First-principles data

Formula, Space group, Case, Method, Remark, Result, experiment
Fe3SSe2, P4/nmm, +0.8% biaxial strain in the (001) plane, rev-vdW-DF2, -, out-of-plane strain normal to (001) -0.876 %, -
BePd, Pm-3m, on the lattice of BeNi, PET-OMat-S (machine-learned potential), without LO-TO splitting, highest Γ-point phonon frequency 580 1/cm, -
Al₂ScYO₆, P-3m1, "(10-10) biaxial strain, ε = +2.4%", DFT (LDA), -, calculated lowest direct band-gap energy E_dir 3.990 eV, -
Mg₂AsBr, R3m, external pressure of 8 GPa, vdW-DF-cx, -, cell volume per atom 23.4 Å³/atom, -
TaCrS₂Se₂, P3m1, "(0001) biaxial strain, ε = -1.5%", rev-vdW-DF2, -, average DOS within approximately ±0.2 eV of the Fermi level 0.485 states/eV per atom; elastic strain energy 6.338 meV atom⁻¹; average in-plane stress (tensile positive) -3.547 GPa, -
orthorhombic ZnGeN₂, Pna2₁, -, DFT (LDA), -, calculated lowest direct band-gap energy E_dir 2.023 eV, "band gap = 3.2 eV (powder, diffuse reflectance at room temperature)"
ordered GaP₀.₂Sb₀.₈, P4/mmm, external pressure of 3 GPa, DFT-r2SCAN, doubtful, average DOS within approximately ±0.2 eV of the Fermi level 0.415 states/eV per atom, -
beta-Ga2O3, C2/m, -1.2% biaxial strain in the (001) plane, GFN1-xTB (tight binding), -, cell volume per atom 11.0 Å³/atom, "unstrained Ga2O3 (C2/m): volume = 10.44 Å³/atom (273 K, diffraction)"
rock-salt TiN, -, -, DFT-PBE, -, average DOS within approximately ±0.2 eV of the Fermi level 0.423 states/eV per atom; Fermi-surface average of v_F 7.045 10⁵ m/s, -
LaSbRu₂O₆, R3, -, MACE-MPA-0 (machine-learned potential), without LO-TO splitting, highest Γ-point phonon frequency 489 1/cm, -
ZnCd₂S₂Se, P3m1, uniaxial strain ε = +3.6% along [11-20], DFT-PBE, doubtful, static k value 10.9, -
ScSbSe₂Te, -, "nanosheet, biaxial in-plane strain ε = +1%", PET-OMat-S+D3(BJ) (machine-learned potential), -, minimum optical phonon frequency ω_min at the Γ point (imaginary modes negative) 50.81 1/cm, -